First-principles data

Compound	Space group	System	Functional	Remark	Result	lab value
WSeTe	P-6m2	+0.75% biaxial strain in the (0001) plane	rev-vdW-DF2	-	effective mass of electrons 0.45 m_e	-
ordered Mg0.5Zn0.5O	P3m1, #156	-2.25% isotropic strain within the (0001) plane	GGA-PBEsol	-	a 3.194 Å; unit cell dimension c 5.253 Å; D_calc 4.354 g/cm³; nearest-neighbor distance averaged over all atoms 1.957 Å; shortest O–neighbor distance in the first coordination shell 1.945 Å; maximum first-shell bond length around oxygen 1.975 Å	-
LaBiAl2O6	P42/mcm	-	LDA	doubtful: it includes the strain energy of another functional's geometry	ΔEf -3.0 eV per atom	-
V3YSrO7	Cmm2, #35	-	PBE+U	-	ΔEf -2.8 eV per atom	-
Sc2Te2Se	I-4m2, #119	-	SevenNet-0 (machine-learned potential)	without LO-TO splitting	top zone-centre optical mode 287 cm^-1	-
In2Ba	P4/nmm, #129	uniaxial [110] strain of -1.5%	GGA-PBEsol	without LO-TO splitting	top zone-centre optical mode 131 cm^-1	-
ordered Ga0.25Al0.75Sb	P-4m2, #115	P = 2 GPa	LDA	-	mean atomic volume 28 Å³ per atom	-
GeSi2N4	Cc, #9	-	HSE06@PBE	-	calculated electronic band gap 5.0 eV	-
YSc2N3	P-3m1, #164	at the lattice parameters of Sc2InN3	GGA-PBEsol	-	near-Fermi-level density of states (DOS, window half-width ≈ 0.4 eV) 0.043 states/eV per atom	-
Ga3PAs2	P3m1, #156	-	GGA-PBE	without LO-TO splitting	top zone-centre optical mode 342 cm^-1	-
cubic Laves phase Co2Ti	-	uniaxial [001] strain of -3%	EAM (force field)	-	mean atomic volume 13 Å³ per atom	unstrained Co2Ti (Fd-3m): volume 12.55 Å³/atom (diffraction)
ZnBeS2	P3m1, #156	-3% isotropic strain within the (0001) plane	MACE-MPA-0 (machine-learned potential)	-	mean atomic volume 17 Å³ per atom	-
gallium(II) telluride	-	two-dimensional structure	MACE-MPA-0 (machine-learned potential)	-	average in-plane Young's modulus Y2D 50.00 N/m	-
rorisite (CaFCl)	P4/nmm	+3.6% biaxial strain in the (100) plane	PET-MAD-S 1.6 (machine-learned potential)	-	elastic strain energy 11.73 meV atom⁻¹; mean in-plane normal stress in the tension-positive convention 2.917 GPa	-
Zn2MgO3	P3m1, #156	-	HSE06@PBE	-	calculated electronic band gap 2.9 eV	Zn2MgO3 (alloy, P63mc): band gap 3.99 eV (film, optical transmission)
SnTlRbF6	P3m1, #156	at the lattice parameters of CsTlSnF6	HSE06@PBE	-	calculated minimum direct band gap 6.312 eV	-